Within PBE, Fe2CoNiB4 (space group Pm) (biaxial ε∥ = -2%, (001) plane) is found to have a cell volume per atom of 7.8 Å^3/atom.

Within PBEsol, InGa5P6 (space group P3m1) is found to have a formation energy per atom of -0.34 eV/atom.

Within PET-MAD-S 1.6 (machine-learned potential), CdHgTe2 (space group P1) is found to have a cell volume per atom of 31.7 Å^3/atom.

Within PBE, Na4B2O5 (space group C2/c) (biaxial ε∥ = -1%, (100) plane) is found to have a static dielectric constant ε0 of 6.8.

Within LDA, AlNbO4 (aluminum niobate) (space group Cmmm) (under uniaxial strain of +3% in the [001] direction, other dimensions fixed) (remark: without LO-TO splitting) is found to have a highest-frequency Γ mode without LO–TO splitting of 816 cm-1.

Within GLLB-SC, HfSi5N8 (space group F-43m) is found to have an electron effective mass m* of 0.53 m_e.

Al2AsSb (space group R3m) was studied in MS2 (remark: doubtful: it includes the strain energy of another functional's geometry), where its formation energy per atom equals -0.37 eV/atom.

Within PET-MAD-S 1.6 (machine-learned potential), ZrMoN2 (space group C2/m) (biaxial ε∥ = -0.8%, (001) plane) is found to have an E_strain of 1.664 meV atom⁻¹ and a mean biaxial stress (tension positive) of -2.997 GPa.

LaYAl2O6 (space group I-42m) (-1% biaxial strain in the (001) plane) was studied in HSE06@PBE, where its calculated bandgap energy equals 5.35 eV.

Within PBEsol, HgZnTe2 (space group P-4m2) is found to have a lowest q = 0 optical phonon frequency ν_opt (minus sign if imaginary) of 32.16 cm-1.

Within HSE06, MgSnZnO3 (space group P3m1) is found to have a calculated minimum direct energy gap of 2.200 eV.

Within PET-OMAD-S (machine-learned potential), YScIn2N4 (space group Pm) (biaxial ε∥ = -1.5%, (001) plane) is found to have a cell volume per atom of 12.4 Å^3/atom.

Within PBEsol, CuO (cupric oxide) (space group P4_2/mmc) ((001) biaxial strain, ε∥ = +2.4%, ε⊥ = 0) is found to have a mean density of states in a window of roughly ±0.2 eV centred on EF of 0.545 states/eV per atom, a Fermi velocity averaged over the Fermi surface of 3.064 10⁵ m/s, an E_strain of 10.61 meV atom⁻¹ and a mean biaxial stress (tension positive) of 6.659 GPa.

Within SCAN, cubic silver oxide (biaxial ε∥ = -1.5%, (001) plane) is found to have a cell volume per atom of 17.6 Å^3/atom. In experiments on unstrained Ag2O (Pn-3m), the volume is 17.50 Å³/atom (diffraction).

SnSi2Ge3 (space group Cm) was studied in PBEsol, where its a-axis length equals 21.13 Å, its lattice parameter b equals 4.057 Å, its cell length c equals 7.022 Å, its ρ equals 4.594 g/cm^3 and its average nearest-neighbor distance equals 2.437 Å.

Within Stillinger-Weber (force field), Cd2SeTe (space group R3m) (biaxial ε∥ = +1%, (0001) plane) is found to have a lowest q = 0 optical phonon frequency ν_opt (minus sign if imaginary) of 62.44 cm-1.

Within PBEsol, InAlO3 (space group R32) (biaxial ε∥ = -0.5%, (0001) plane) is found to have an ε⊥ (normal to the (0001) plane) of 0.402 %.

PtAg6CuAl8 (space group Pmmm) was studied in LDA, where its cell volume per atom equals 15.2 Å^3/atom.

BaPbTi2O6 (space group Pmm2) was studied in PBE (remark: doubtful: it includes the strain energy of another functional's geometry), where its formation energy per atom equals -2.68 eV/atom.

Within r2SCAN, TaNbN2 (space group Pmm2) (biaxial ε∥ = +3%, (001) plane) is found to have a mean density of states in a window of roughly ±0.2 eV centred on EF of 0.041 states/eV per atom.

Within PBEsol, Mn2AuZn (space group P4/mmm) (+1.12% shear deformation between [001] and [110]) is found to have a calculated bandgap energy of 0.00 eV.

Rb2CuInF6 (space group Fm-3m) was studied in r2SCAN, where its cell volume per atom equals 15.8 Å^3/atom.

SrAl2ZrO6 (space group P4/mmm) (9 GPa) was studied in SevenNet-0 (machine-learned potential), where its cell volume per atom equals 10.0 Å^3/atom.

Within PBE, LiInBr2 (space group P4/mmm) is found to have a ρ of 4.332 g/cm^3, an average nearest-neighbor distance of 3.246 Å, an a-axis length of 3.712 Å, a cell length c of 23.50 Å and a first-shell ⟨d⟩ at the In site of 3.563 Å.

Within PET-OMat-S+D3(BJ) (machine-learned potential), Mo4S3Se3Te2 (space group P3m1) is found to have a shear modulus (VRH average) of 33.43 GPa, a Hill-averaged Young's modulus of 83.42 GPa, an elastic stiffness constant C11 of 176.2 GPa, an elastic stiffness constant C12 of 52.09 GPa, an elastic stiffness constant C13 of 16.62 GPa and an elastic stiffness constant C33 of 57.78 GPa.

TaV5CN5 (space group P3m1) was studied in r2SCAN, where its cell volume per atom equals 9.0 Å^3/atom.

SrCoMn3O8 (space group R-3m) was studied in PBE+U, where its highest spin moment of any atom equals 3.200 μ_B.

LaPbAlTiO6 (space group P4_2/mmc) was studied in MACE-MPA-0 (machine-learned potential), where its cell volume per atom equals 11.8 Å^3/atom.

Within PBE+U, TlPbV2F9 (space group C2/c) is found to have a cell volume per atom of 15.5 Å^3/atom.

Within HSE06@PBE, an atomically thin sheet of SnSSe (-0.75% in-plane uniaxial strain perpendicular to the shortest lattice vector) (remark: doubtful) is found to have an electron affinity (EA) of 5.26 eV.

Within r2SCAN, Pa3Sb4 (space group I-43d) (under uniaxial strain of -0.5% in the [110] direction) is found to have a mean density of states in a window of roughly ±0.4 eV centred on EF of 2.215 states/eV per atom, an E_strain of 0.215 meV atom⁻¹ and a uniaxial normal stress (compression negative) of -0.571 GPa.

Sn4Ge3Si3 (space group Imm2) was studied in PBEsol (remark: doubtful), where its mean density of states in a window of roughly ±0.2 eV centred on EF equals 0.063 states/eV per atom.